Simulation summary

PBEsol+D3(BJ) run on KLaS2 (space group R-3m), (11-20) slab, 12.7 Å film (remark: doubtful: it includes the strain energy of another functional's geometry) finished: E_surf = 0.92 J/m^2
GGA-PBEsol run on Ti4Pt5Zn (space group P4/mmm) finished: B0 = 215 GPa
LDA run on Ag2CuNTe4 (space group P-421m) finished: cell volume per atom = 24.0 Å^3/atom
MVS run on Mo6CoRh (space group Pm-3) finished: average DOS within approximately ±0.4 eV of the Fermi level = 0.989 states/eV per atom, spin polarisation in the vicinity of the Fermi level = -10.38 %, maximum local spin moment = 1.922 μ_B
HSE run on alpha-CuAlBr4 (space group P-42c), (101) slab, 5.0 Å film finished: calculated Eg = 4.51 eV [experiment: bulk CuAlBr4 (P-42c): optical gap = 4.39 eV (powder, diffuse reflectance onset)]
GGA-PBEsol run on Y8Sb3PTe4 (space group R-3m), neutral Te vacancy (site 1 of 2), 32-atom cell, from the pure elements finished: formation energy = 3.72 eV
r²SCAN run on Au2Cu3InSn6 (space group Cm), neutral Sn vacancy (next to 4 Cu), 36-atom cell finished: average DOS within approximately ±0.4 eV of the Fermi level = 0.377 states/eV per atom
HSE run on In2AlGa2P4As (space group Cm) finished: cell volume per atom = 22.8 Å^3/atom
GGA-PBEsol run on Fe5CoNi4 (space group P4/mmm), Li at the Ni position (site 2 of 2), 25% Li finished: average DOS within approximately ±0.4 eV of the Fermi level = 1.028 states/eV per atom, spin polarisation in the vicinity of the Fermi level = -26.60 %, net spin magnetization integrated over the cell = 15.53 μ_B, maximum local spin moment = 2.584 μ_B
r2SCAN+D3(BJ) run on Cu4HfZrSe6 (space group Pm) finished: crystallographic density Dx = 6.477 g/cc, mean nearest-neighbour (NN) spacing = 2.464 Å, a-axis lattice constant = 6.963 Å, cell length b = 3.756 Å, c = 9.954 Å, lattice parameter β (conventional cell) = 100.7 degrees
GGA-PBEsol run on CaPb2SnTe2S2 (space group P2/m) finished: θD^el = 222.4 K
LDA run on CuIn6Sb2 (space group P-62m), (10-10) slab, 20.4 Å film (remark: doubtful: it includes the strain energy of another functional's geometry) finished: E_surf = 0.44 J/m^2
AM05 run on Ca3FeO4 (space group Pm-3m) finished: average DOS within approximately ±0.4 eV of the Fermi level = 0.402 states/eV per atom, spin polarisation in the vicinity of the Fermi level = -99.79 %, maximum local spin moment = 3.475 μ_B
MACE-MPA-0 (machine-learned potential) run on Si3GeSn2 (space group P3m1), Al at the Si position (site 5 of 6), 1 in 18 finished: energy of substitution = 0.30 eV
r2SCAN+SOC run on BaLaPd2As2 (space group P-3m1) finished: average DOS within approximately ±0.4 eV of the Fermi level = 0.318 states/eV per atom
MS0 run on Tl3SeF (space group P21/m), (010) surface, 8.4 Å film finished: CBM depth below vacuum = 2.59 eV
HSE run on UPO4Cl (space group Cmcm), (001) slab, 3.5 Å film finished: CBM depth below vacuum = 3.95 eV
BLYP run on CaMnFeSi2 (space group I-4m2), (100) slab, 3.8 Å film finished: WF = 2.84 eV
rev-vdW-DF2 run on ZrSnS3Se (space group P1), W substituting for Sn (5-fold site), 1 in 4 (remark: doubtful: it includes the strain energy of another functional's geometry) finished: energy of substitution = -0.67 eV
HSE run on Hf2Co2Au (space group P4/mbm), (100) surface, 3.5 Å film finished: average DOS within approximately ±0.2 eV of the Fermi level = 0.296 states/eV per atom, maximum local spin moment = 1.624 μ_B
HISS run on CaPtP (space group Pmc21), (110) slab, 3.8 Å film (remark: doubtful: it includes the strain energy of another functional's geometry) finished: E_surf = 1.11 J/m^2
GGA-PBEsol run on MgCdHg3S5 (space group R3m) finished: cell volume per atom = 24.6 Å^3/atom
HSE run on Ca4Mg (space group P-421c), (110) slab, 5.0 Å film (remark: doubtful: it includes the strain energy of another functional's geometry) finished: E_surf = 0.44 J/m^2
r²SCAN run on CsMnBr3 (space group P63/mmc), neutral Cs vacancy, 30-atom cell (remark: not the ground state) finished: net spin magnetization integrated over the cell = 29 μ_B, maximum local spin moment = 4.497 μ_B